Computed values

Q: What does PBE+D3(BJ) give for the (11-20) surface of CuPt-ordered In2AsSb (R3m) (8.9 Å film)?
A: The ionization energy is 4.59 eV.

Q: What does GGA-PBEsol give for a (11-20)-oriented trigonal Ca<sub>2</sub>SbCl surface (No. 156) (4.6 Å film)?
A: The ionization energy is 4.22 eV.

Task: estimate the DFT-LDA result for a 2D form of monoclinic Sn<sub>4</sub>S<sub>5</sub>Se<sub>3</sub> (No. 6) (2 layers) (remark: doubtful).
Answer: ionization energy 6.24 eV

In experiments on GaSe (P-6m2), the ionisation energy is 5.4 eV (ultraviolet photoemission in ultrahigh vacuum).
Task: estimate the PBE+D3 result for a 2D form of 2H ε-gallium(II) selenide (4 layers).
Answer: ionization energy 5.22 eV

Task: estimate the HSE06@PBE result for a 2D form of hexagonal indium monotelluride (No. 187) (3 layers).
Answer: ionization energy 5.03 eV

Task: estimate the GGA-PBE result for a (11-20)-oriented wurtzite silicon carbide surface (9.3 Å film, hydrogen-capped).
Answer: ionization energy 5.08 eV

Q: What does GGA-PBE give for the (100) surface of InAlO3 (C2/m) (6.3 Å film)?
A: The ionization energy is 6.79 eV.

Q: What does HSE give for neutral antisite S on the Zr sublattice (S<sub>Zr</sub>) in a sheet of zirconium(IV) sulfide (36-atom cell) (remark: doubtful)?
A: The ionization energy is 6.94 eV.